Computed values

PbP (space group R3m) by r2SCAN+rVV10 (remark: doubtful) -> c 23.40 angstrom
CaWO3 (space group R-3c) by DFT-r2SCAN (remark: doubtful) -> c 13.23 angstrom
CuAgS2C2O6F6 (space group R3) by r2SCAN+D3(BJ) (remark: doubtful: two programs disagree under rVV10) -> c 32.36 angstrom
aluminum monoxycarbide (space group I-42d), under uniaxial strain of +1% in the [100] direction by DFT-r2SCAN -> c 9.158 angstrom, ρ 3.047 g/cm^3, average nearest-neighbour interatomic distance 1.922 angstrom, shortest Al nearest-neighbour distance 1.909 angstrom, maximum distance from Al to its first-shell neighbors 1.967 angstrom, avg. transverse strain εT -0.385 %; vs observed: unstrained Al2CO (wurtzite, P63mc): density 3.09 g/cm³ (X-ray density)
ScCo3B2 (space group P6/mmm), under uniaxial strain of +3% in the [11-20] direction by DFT-r2SCAN -> c 2.865 angstrom, ρ 6.633 g/cm^3, average nearest-neighbour interatomic distance 2.153 angstrom, shortest Co nearest-neighbour distance 2.017 angstrom, maximum distance from Co to its first-shell neighbors 2.028 angstrom, avg. transverse strain εT -0.816 %; vs observed: unstrained ScCo3B2 (P6/mmm): c = 2.997 Å (298 K)
Lu2C3N6 (space group R-3c), under uniaxial strain of +1.6% in the [1-100] direction by DFT-r2SCAN -> c 29.41 angstrom, ρ 4.646 g/cm^3, average nearest-neighbour interatomic distance 1.413 angstrom, shortest N nearest-neighbour distance 1.221 angstrom, maximum distance from N to its first-shell neighbors 1.222 angstrom, avg. transverse strain εT -0.522 %; vs observed: unstrained Lu2C3N6 (R-3c): a = 6.267, c = 29.367 Å (293 K, diffraction)
ordered Sn0.375Ge0.625 (space group I-42m) by DFT-PBEsol (remark: doubtful: the k-mesh, or the interpolation on it, may be too coarse) -> c 6.020 angstrom
TiPdGe (space group P-62m), under uniaxial strain of -1% in the [11-20] direction by DFT-r2SCAN -> c 3.738 angstrom, ρ 8.103 g/cm^3, average nearest-neighbour interatomic distance 2.553 angstrom, shortest Ge nearest-neighbour distance 2.465 angstrom, maximum distance from Ge to its first-shell neighbors 2.727 angstrom, avg. transverse strain εT 0.364 %; vs observed: unstrained TiPdGe (P-62m): a = 6.603, c = 3.7 Å (293 K, diffraction)
Lu2Al2GaN5 (space group R-3m), under uniaxial strain of -2.4% in the [1-100] direction by DFT-r2SCAN -> c 37.70 angstrom, ρ 8.656 g/cm^3, average nearest-neighbour interatomic distance 2.099 angstrom, shortest N nearest-neighbour distance 2.050 angstrom, maximum distance from N to its first-shell neighbors 2.296 angstrom, avg. transverse strain εT 0.750 %
ordered Rb0.5Li0.5GaS2 (space group I-4), +2% biaxial strain parallel to (100) by DFT-HSE06 -> c 9.308 angstrom, ρ 3.037 g/cm^3, average nearest-neighbour interatomic distance 2.442 angstrom, shortest Ga nearest-neighbour distance 2.283 angstrom, maximum distance from Ga to its first-shell neighbors 2.342 angstrom, lattice strain perpendicular to the (100) planes -1.553 %
Ba2OsBiO6 (space group R-3), under uniaxial strain of +1.5% in the [1-100] direction by DFT-HSE06 (remark: not the ground state) -> c 14.56 angstrom, ρ 8.344 g/cm^3, average nearest-neighbour interatomic distance 2.160 angstrom, shortest Ba nearest-neighbour distance 2.760 angstrom, maximum distance from Ba to its first-shell neighbors 3.140 angstrom, avg. transverse strain εT -0.561 %
Ga2Al2BP5 (space group R3m), +1% biaxial strain in the (10-10) plane by DFT-r2SCAN -> c 46.71 angstrom, ρ 3.144 g/cm^3, average nearest-neighbour interatomic distance 2.249 angstrom, shortest P nearest-neighbour distance 1.984 angstrom, maximum distance from P to its first-shell neighbors 2.377 angstrom, lattice strain perpendicular to the (10-10) planes -0.608 %
CdLaAg2 (space group R-3m) by DFT-r2SCAN (remark: doubtful) -> c 13.84 angstrom, average Cd-site bond length (6 nearest neighbors) 2.927 angstrom
magnesium tin nitride (space group I-42d), under uniaxial strain of -2% in the [100] direction by DFT-r2SCAN -> c 9.649 angstrom, ρ 5.119 g/cm^3, average nearest-neighbour interatomic distance 2.077 angstrom, shortest N nearest-neighbour distance 2.074 angstrom, maximum distance from N to its first-shell neighbors 2.088 angstrom, avg. transverse strain εT 0.768 %
CaPdGa2Sn (space group Fmm2) by DFT-r2SCAN -> c 11.91 angstrom, ρ 6.353 g/cm^3, average nearest-neighbour interatomic distance 2.701 angstrom, mean bond length at the Pd site for 5-fold coordination 2.565 angstrom
RbCrF6 (space group R-3) by DFT-r2SCAN -> c 7.441 angstrom, ρ 3.493 g/cm^3, average nearest-neighbour interatomic distance 1.915 angstrom, shortest F nearest-neighbour distance 1.769 angstrom, maximum distance from F to its first-shell neighbors 1.769 angstrom
VRuAu2 (space group P4/mmm) by DFT-r2SCAN (remark: doubtful) -> c 4.176 angstrom, ρ 14.56 g/cm^3, mean bond length at the Au site for 12-fold coordination 2.806 angstrom
Bi2Te3-type indium(III) telluride (space group R-3m), under uniaxial strain of +3% in the [11-20] direction by r2SCAN+D3(BJ) -> c 29.06 angstrom, ρ 6.528 g/cm^3, average nearest-neighbour interatomic distance 2.917 angstrom, shortest Te nearest-neighbour distance 2.870 angstrom, maximum distance from Te to its first-shell neighbors 3.186 angstrom, avg. transverse strain εT -1.058 %; vs observed: In2Te3 (tetradymite type, R-3m): a = 4.27, c = 29.65 Å (high-pressure phase); unstrained In2Te3 (cubic, F-43m): density 5.75 g/cm³ (298 K)
Al4SiC4 (space group P63mc), under uniaxial strain of +1.5% in the [11-20] direction by DFT-r2SCAN -> c 21.66 angstrom, ρ 3.005 g/cm^3, average nearest-neighbour interatomic distance 1.937 angstrom, shortest Al nearest-neighbour distance 1.909 angstrom, avg. transverse strain εT -0.295 %; vs observed: unstrained Al4SiC4 (hexagonal, P63mc): density 3.03 g/cm³; unstrained Al4SiC4 (hexagonal, Al/Si disordered on 2a sites, P63mc): a = 3.275, c = 21.708 Å (300 K, neutron powder diffraction)
NaLiTeO4 (space group I-4), under uniaxial strain of +2.4% in the [110] direction by DFT-HSE06 (remark: doubtful: two programs disagree under PBEsol) -> c 7.938 angstrom
NaMg2AlS4 (space group I-42m), -1.2% biaxial strain in the (100) plane by DFT-r2SCAN -> c 10.03 angstrom, ρ 2.100 g/cm^3, average nearest-neighbour interatomic distance 2.357 angstrom, shortest Mg nearest-neighbour distance 2.455 angstrom, maximum distance from Mg to its first-shell neighbors 2.464 angstrom, lattice strain perpendicular to the (100) planes 1.261 %
AlBNAs (space group R3m), -3% biaxial strain parallel to (11-20) by DFT-r2SCAN -> c 15.77 angstrom, ρ 4.460 g/cm^3, average nearest-neighbour interatomic distance 1.763 angstrom, shortest Al nearest-neighbour distance 1.907 angstrom, maximum distance from Al to its first-shell neighbors 1.933 angstrom, lattice strain perpendicular to the (11-20) planes 1.203 %
ordered Zn0.5Cd0.5N6 (space group P1) by DFT-r2SCAN (remark: doubtful) -> c 7.327 angstrom
LaEr2In (space group P4/mmm) by DFT-PBEsol (remark: doubtful: the run may have ended in a false, metastable or unconverged electronic or spin state) -> c 9.305 angstrom